Calculated properties

In the lab, O5Ta2 (Pmmm) shows a volume of 12.73 Å³/atom (diffraction). At the PBEsol level, O5Ta2 (space group Cmmm) shows an average volume per atom of 13.8 A^3/atom.